At the r²SCAN level, the LaCa2GeS4Cl3(110) surface (Cmc21, #36) shows a γ_surf of 0.30 J/m².

At the r²SCAN level, Sc11Bi12LaO36 (P1, #1) shows a volumetric mass density of 7.41 g cm⁻³.

At the r²SCAN level, KCr24S36 (P-3m1) (remark: the magnetic order is undecided) shows a magnetic moment per atom of 0.57 Bohr magnetons per atom.

At the DFT-LDA level, Ag14Sb12O37 (R3, #146) shows a magnetic moment per atom of 0.00 Bohr magnetons per atom.

At the r²SCAN level, SnPbY2Ge2 (Pmmn, #59) shows a magnetic moment per atom of 0.00 Bohr magnetons per atom.

According to r²SCAN, Mo2Ta2C3 (C2/m, #12) has a ΔEf of -0.41 eV per atom.

At the r²SCAN+rVV10 level, PtTlSb (F-43m) shows a magnetic moment per atom of 0.00 Bohr magnetons per atom.

At the r²SCAN level, the (11-1) surface of Be19Sn3Ge20P38 (P2) shows a γ_surf of 1.05 J/m².

At the G₀W₀@r²SCAN level, GaAsO4 (gallium(III) arsenate) (C2221, #20) shows a theoretical G₀W₀ quasiparticle band gap of 6.71 eV.

According to r²SCAN, CuNi3Ti (P-3m1, #164) has a magnetic moment per atom of 0.00 Bohr magnetons per atom.

At the r²SCAN level, the VZr2YO8(100) surface (I-4, #82) shows a γ_surf of 1.16 J/m².

At the r²SCAN+U level, NiV2O6 (nickel(II) metavanadate) (C2/m, #12) shows a bulk modulus B0 of 36 GPa.

At the r²SCAN level, the PdIr3Si2(112) surface (P-4m2, #115) shows a vacuum work function of 5.08 eV.

At the r²SCAN+U level, the (110) surface of NaCa3Mn4HSi8O23 (P1) (remark: may be polar) shows a γ_surf of 0.88 J/m².

At the r²SCAN level, Ir4OsMnRe2 (Pmma, #51) shows a mean atomic volume of 14.1 Å³/atom.

According to r²SCAN, orthorhombic divanadium pentoxide (Pmmn, #59) has a mean atomic volume of 12.7 Å³/atom. Experiment gives it a volume of 12.65 Å³/atom (diffraction).